{"compound": "D022 VAl3", "method": "PET-MAD-S 1.6 (machine-learned potential)", "remark": "without LO-TO splitting", "maximum zone-center phonon frequency (no LO-TO splitting) [cm⁻¹]": 402}
{"compound": "B2Te5", "space_group": "I4/m", "method": "PBEsol", "remark": "without LO-TO splitting", "maximum zone-center phonon frequency (no LO-TO splitting) [cm⁻¹]": 633}
{"compound": "TaHfC", "space_group": "P3m1", "method": "MACE-MPA-0 (machine-learned potential)", "remark": "without LO-TO splitting", "maximum zone-center phonon frequency (no LO-TO splitting) [cm⁻¹]": 474}
{"compound": "Te-I", "system": "-1.5% uniaxial strain along [11-20]", "method": "PET-OMAD-S (machine-learned potential)", "remark": "without LO-TO splitting", "maximum zone-center phonon frequency (no LO-TO splitting) [cm⁻¹]": 123, "lab value": "unstrained Te (trigonal, P3121): highest zone-centre phonon 140 cm⁻¹ (300 K, Raman scattering)"}
{"compound": "phenacite-type Ge3N4", "system": "+1% biaxial strain in the (0001) plane", "method": "PBEsol", "remark": "without LO-TO splitting", "maximum zone-center phonon frequency (no LO-TO splitting) [cm⁻¹]": 874, "lab value": "unstrained Ge3N4 (Fd-3m): highest zone-centre phonon 856 cm⁻¹ (powder, Raman spectroscopy)"}
{"compound": "InN", "space_group": "F-43m", "system": "-3% biaxial strain in the (001) plane", "method": "PET-OMAD-S+D3(BJ) (machine-learned potential)", "remark": "without LO-TO splitting", "maximum zone-center phonon frequency (no LO-TO splitting) [cm⁻¹]": 507, "lab value": "InN (F-43m): highest zone-centre phonon 457 cm⁻¹ (film, Raman scattering)"}
{"compound": "YCrGe3", "space_group": "P63/mmc", "method": "PET-OMat-S (machine-learned potential)", "remark": "without LO-TO splitting", "maximum zone-center phonon frequency (no LO-TO splitting) [cm⁻¹]": 323}
{"compound": "Hf5CN4", "space_group": "C2/m", "method": "PET-MAD-S 1.6 (machine-learned potential)", "remark": "without LO-TO splitting", "maximum zone-center phonon frequency (no LO-TO splitting) [cm⁻¹]": 609}
{"compound": "wurtzite LiBr", "method": "PBEsol", "remark": "without LO-TO splitting", "maximum zone-center phonon frequency (no LO-TO splitting) [cm⁻¹]": 337, "lab value": "LiBr (Fm-3m): highest zone-centre phonon 170 cm⁻¹ (film, far-infrared transmission)"}
{"compound": "CdTiCo6C2", "space_group": "P4/mmm", "method": "MACE-MPA-0 (machine-learned potential)", "remark": "without LO-TO splitting", "maximum zone-center phonon frequency (no LO-TO splitting) [cm⁻¹]": 610}
{"compound": "zinc-blende GaSb", "space_group": "F-43m", "method": "PBE", "remark": "without LO-TO splitting", "maximum zone-center phonon frequency (no LO-TO splitting) [cm⁻¹]": 210, "lab value": "highest zone-centre phonon 226 cm⁻¹ (by Raman scattering, on a bulk sample)"}
{"compound": "Bi2O2Se", "space_group": "I4/mmm", "system": "+3.6% biaxial strain in the (110) plane, other dimensions held", "method": "PBEsol", "remark": "without LO-TO splitting", "maximum zone-center phonon frequency (no LO-TO splitting) [cm⁻¹]": 422}
{"compound": "Mg2SnGeO6", "space_group": "R3", "method": "MACE-MPA-0 (machine-learned potential)", "remark": "without LO-TO splitting", "maximum zone-center phonon frequency (no LO-TO splitting) [cm⁻¹]": 634}
{"compound": "ordered GaSe0.5S0.5", "space_group": "R3m", "system": "+2.25% shear strain between [1-100] and [0001]", "method": "PBE+D3(BJ)", "remark": "without LO-TO splitting", "maximum zone-center phonon frequency (no LO-TO splitting) [cm⁻¹]": 331, "lab value": "unstrained GaSe0.5S0.5 (alloy, layered hexagonal, P63/mmc): highest zone-centre phonon 340 cm⁻¹ (Raman spectroscopy)"}
{"compound": "Sn2LaTaO6", "space_group": "R-3", "method": "MACE-MPA-0+D3(BJ) (machine-learned potential)", "remark": "without LO-TO splitting", "maximum zone-center phonon frequency (no LO-TO splitting) [cm⁻¹]": 744}
{"compound": "SrLa", "space_group": "P-6m2", "method": "PET-MAD-S 1.6 (machine-learned potential)", "remark": "without LO-TO splitting", "maximum zone-center phonon frequency (no LO-TO splitting) [cm⁻¹]": 103}